{"compound": "orthorhombic IrPdSi₂", "space_group": "No. 31", "system": "(100)-oriented surface, t_film = 3.5 Å", "method": "PBE", "E_vac − E_F [eV]": 4.64}
{"compound": "tetragonal MgCdF₄", "space_group": "No. 123", "system": "Cd_Mg×, 24 atoms per supercell", "method": "revPBE", "calculated widest band gap in the vicinity of the Fermi level [eV]": 3.901, "calculated energy of the lowest unoccupied state relative to the highest occupied state [eV]": 3.901}
{"compound": "monoclinic Li₃PSeS₃", "space_group": "No. 8", "method": "LDA", "static relative permittivity": 7.2}
{"compound": "C14 TaCo₂", "experiment": "a = 4.797, c = 7.827 Å (α, MgZn2 type, X-ray diffraction)", "method": "PBEsol", "unit cell dimension a [angstrom]": 4.694, "cell parameter along the c axis [angstrom]": 7.659}
{"compound": "trigonal In₃AlN₄", "space_group": "No. 156", "system": "V_N× (site 3 of 4), 32 atoms per supercell", "method": "r2SCAN", "mean outward relaxation of the nearest neighbours around the defect [angstrom]": -0.077, "max. displacement of host atoms [angstrom]": 0.103}
{"compound": "monoclinic SnSi₄CGe₄", "space_group": "No. 8", "system": "Si_Ge× (site 2 of 4), 30-atom supercell, elemental reference states", "method": "MACE-MPA-0 (machine-learned potential)", "formation energy [eV]": -0.06}
{"compound": "orthorhombic MgHf₂O₅", "space_group": "No. 63", "method": "PBEsol", "polycrystalline shear modulus in the Voigt-Reuss-Hill approximation [GPa]": 66.55, "Young's modulus (Voigt–Reuss–Hill average) [GPa]": 175.4, "Voigt-Reuss-Hill Poisson ratio ν_VRH": 0.318, "polycrystalline longitudinal sound velocity [km/s]": 5.835, "polycrystalline shear wave velocity [km/s]": 3.013}
{"compound": "hexagonal Ni₄InSb", "space_group": "No. 187", "method": "PBE", "density of electronic states g(E) within roughly 0.2 eV on either side of the Fermi level [states/eV per atom]": 0.675, "polycrystalline shear modulus in the Voigt-Reuss-Hill approximation [GPa]": 31.71, "Young's modulus (Voigt–Reuss–Hill average) [GPa]": 88.61, "elastic constant C11 [GPa]": 212.2, "elastic constant C12 [GPa]": 166.2, "elastic constant C13 [GPa]": 68.70}
{"compound": "CoNiGeSi", "space_group": "P4mm", "system": "(110) surface, 6.6 Å film", "method": "PET-OMat-S (machine-learned potential)", "surface energy [J m⁻²]": 0.95}
{"compound": "LaPd2In", "space_group": "P63/mmc", "system": "(10-10) surface, 8.0 Å film", "method": "PBEsol", "E_vac − E_F [eV]": 3.44}
{"compound": "alpha-cristobalite-like carbon dioxide", "method": "LDA", "remark": "doubtful: it includes the strain energy of another functional's geometry", "enthalpy of formation [eV/atom]": -1.21}
{"compound": "cubic TiMg", "space_group": "No. 221", "system": "(110)-oriented surface, t_film = 9.4 Å", "method": "PBEsol", "E_vac − E_F [eV]": 3.65}
{"compound": "cobalt aluminide", "system": "(100) thin film, ~8 Å thick, indexed on the ordered crystal's axes, outermost Al replaced by Ge", "method": "PBE", "E_vac − E_F [eV]": 4.46}
{"compound": "WMoS2Se2", "space_group": "P-6m2", "system": "neutral Mo-on-W antisite, 24-atom cell", "experiment": "WMoS2Se2 (alloy, P63/mmc): optical gap = 1.74 eV (nanostructure, UV-Vis absorbance)", "method": "PBE+D3(BJ)", "calculated widest band gap in the vicinity of the Fermi level [eV]": 0.603, "calculated energy of the lowest unoccupied state relative to the highest occupied state [eV]": 0.603}
{"compound": "monoclinic Sc₂AlN₃", "space_group": "No. 12", "system": "Al_Sc× (site 1 of 2), 36 atoms per supercell", "method": "LDA", "mean outward relaxation of the nearest neighbours around the defect [angstrom]": -0.068, "max. displacement of host atoms [angstrom]": 0.092}
{"compound": "orthorhombic Hg₅Se₂Te₃", "space_group": "No. 44", "method": "PET-OMat-S (machine-learned potential)", "polycrystalline shear modulus in the Voigt-Reuss-Hill approximation [GPa]": 14.34, "Young's modulus (Voigt–Reuss–Hill average) [GPa]": 38.04, "Voigt-Reuss-Hill Poisson ratio ν_VRH": 0.327, "polycrystalline longitudinal sound velocity [km/s]": 2.735, "polycrystalline shear wave velocity [km/s]": 1.387, "θ_D from elastic constants [K]": 142.3}